Computed values

Crystal & Symmetry & Case & lab value & Functional & Remark & Result \\
\hline
InB₃O₆ & No. 72 & neutral O vacancy (VO) & - & r2SCAN meta-GGA & - & net magnetic moment of the vacancy supercell relative to the pristine supercell 0.00 μB \\
TbZrSb & I4/mmm & - & - & DFT (PBEsol) & - & E_form -0.9 eV per atom \\
AgZn₂Al & No. 166 & - & - & r2SCAN meta-GGA & - & net spin moment 0.0 Bohr magnetons per atom \\
scheelite SrWO4 & I41/a & - & - & r2SCAN meta-GGA & - & self-trapped electron level depth 2.00 eV; EST (electron) 0.87 eV; Sr-centered electron polaron level depth 0.00 eV \\
Zr₂TaC₃ & No. 139 & Se at infinite dilution & - & r2SCAN meta-GGA & - & E_sol(Se_C) 0.43 eV; solution energy of Se on the C site at saturation 2.91 eV; change in supercell volume on replacing one carbon atom with selenium 14.6 Å³ \\
Ba₂TmBiO₆ & No. 148 & - & - & r2SCAN meta-GGA & - & volume 16 Å^3/atom \\
LiSnTe2 & C2/c & (24-1) surface & - & r2SCAN+rVV10 & - & surface energy 0.4 J/m2 \\
Ti7VN8 & Fm-3m & - & - & r2SCAN meta-GGA & - & E_form -1.9 eV per atom \\
YV3O9 & C2/c & - & - & HSE06 hybrid DFT & - & theoretical direct gap Eg^dir 4.42 eV; calculated density 2.66 g cm⁻³; decomposition energy ΔEd (compound minus competing phases) -12 meV atom⁻¹ \\
T′-lanthanum cuprate & No. 139 & - & La2CuO4 (Cmce): bulk modulus = 122 GPa (ceramic, corrected to zero porosity) & r2SCAN+rVV10 & - & K0 144 GPa \\
Sr₅B₄TeO₁₄ & No. 128 & - & volume = 12.52 Å³/atom (293 K, diffraction) & r2SCAN meta-GGA & - & volume 13 Å^3/atom \\
Mg4GaAl3Cr4S16 & P2/m & - & - & r2SCAN meta-GGA & - & maximum magnetic moment on an individual atom 2.78 μB; magnetization 0.00 T; energy gain of the FM state over the most stable alternative spin configuration -8 meV per magnetic atom \\
Hg4CdSe5 & I-4m2 & - & - & DFT-LDA & - & K0 58 GPa \\
NiSeO4 & Cmcm & - & - & r2SCAN+U+rVV10 & - & net spin moment 0.0 Bohr magnetons per atom \\
PrCoSi & No. 129 & - & - & r2SCAN meta-GGA & - & volume 19 Å^3/atom \\
Hf₃ZrN₄ & No. 194 & interstitial C (Cᵢ) & - & r2SCAN meta-GGA & with one N atom pushed out of its site & binding energy Eb of one inserted C atom -3.61 eV; relaxation volume of one C interstitial 10.7 Å³ \\